Computed values

TlSbO2 (P4mm), Pb substituting for Sb, under -2.25% of biaxial strain in the (001) plane (on the ordered crystal's own axes), 1 in 8 | rev-vdW-DF2 (remark: doubtful) | lattice parameter c 5.325 Å | change in average atomic volume -1.303 %
2H delafossite AuAlO2, point defect Zn_Al, 1 of 8 replaced | DFT-PBE (remark: doubtful) | lattice parameter c 12.32 Å
CuSnO2 (P4mm) | PBE+D3(BJ) (remark: doubtful) | lattice parameter c 4.045 Å
SbBN2 (P3m1), Se substituting for N (site 2 of 4), 6.25% Se | rev-vdW-DF2 (remark: doubtful) | lattice parameter c 15.99 Å
orthorhombic AuCuO (Cmme), point defect Hg_Au, 1 of 8 replaced | DFT (LDA) | lattice parameter c 4.317 Å | ⟨d⟩ from the doped site to its 2 NNs 2.482 Å
HfTiO4 (I41/a) | DFT-PBEsol (remark: doubtful) | lattice parameter c 10.36 Å
Pb2ZrTiO6 (Pmm2) | DFT-PBE (remark: doubtful) | lattice parameter c 4.450 Å
monoclinic NaOH (P21/m), point defect Sr_Na, 1 of 16 replaced | DFT-r2SCAN (remark: doubtful) | lattice parameter c 6.101 Å | change in average atomic volume 9.988 %
GeSb2Se2Te2 (R3m), Cl substituting for Se (6-fold site), 1 in 8 | r2SCAN+rVV10 (remark: doubtful) | lattice parameter c 40.51 Å
GeSi7 (R3m), Sb substituting for Ge, 1 in 4 | DFT (LDA) (remark: doubtful) | lattice parameter c 37.71 Å
tetragonal Si3C (P-4m2), point defect Co_Si (next to 2 C), 1 of 24 replaced | DFT-PBE | lattice parameter c 5.173 Å | ⟨d⟩ from the doped site to its 2 NNs 2.034 Å | change in average atomic volume -3.235 %
tetragonal Cu2CaO2 (I41/amd), point defect N_O, 25% N-doped | DFT-PBE | lattice parameter c 9.695 Å | ⟨d⟩ from the doped site to its 2 NNs 1.832 Å | change in average atomic volume -0.527 %
InGa3Se4 (P3m1), Al substituting for In, 1 in 4 | r2SCAN+D3(BJ) (remark: doubtful) | lattice parameter c 16.25 Å | change in average atomic volume -1.034 %
WMoO6 (P4mm) | DFT-PBE (remark: doubtful) | lattice parameter c 4.099 Å
rhombohedral LaSb2FeO6 (R3), point defect Sn_Sb (site 1 of 2), 1 of 6 replaced | DFT-PBEsol (remark: doubtful) | lattice parameter c 14.43 Å
Pd4Te7S (R3) | DFT-PBE (remark: doubtful) | lattice parameter c 11.45 Å
TeMoO6 (P4cc) | DFT-PBEsol (remark: doubtful) | lattice parameter c 7.713 Å
hcp Li (P63/mmc) | DFT-PBE (remark: doubtful) | lattice parameter c 5.024 Å; vs measured: a = 3.111, c = 5.093 Å (78 K, diffraction)
CsK2Na (P4/mmm) | DFT-PBEsol (remark: doubtful) | lattice parameter c 10.93 Å
trigonal GaAlNP (P3m1), point defect Pb_Ga, 25% Pb-doped | DFT-PBEsol | lattice parameter c 5.863 Å | ⟨d⟩ from the doped site to its 4 NNs 2.536 Å | change in average atomic volume 10.97 %
orthorhombic C (Fmmm), point defect B_C, 1 of 48 replaced | rVV10 (remark: doubtful) | lattice parameter c 6.773 Å
orthorhombic K2PbPBr (Cmmm) | DFT-PBE (remark: doubtful: the k-mesh, or the interpolation on it, may be too coarse) | lattice parameter c 5.279 Å | ρ_calc 3.580 g/cm^3 | average nearest-neighbor distance 2.974 Å
tetragonal perovskite PbTiO3 | DFT-PBEsol (remark: doubtful) | lattice parameter c 4.236 Å; vs measured: a = 3.902, c = 4.156 Å (tetragonal perovskite, single crystal, 298 K, neutron diffraction)
trigonal LuF3 (P-3m1) | DFT-PBE (remark: doubtful) | lattice parameter c 4.252 Å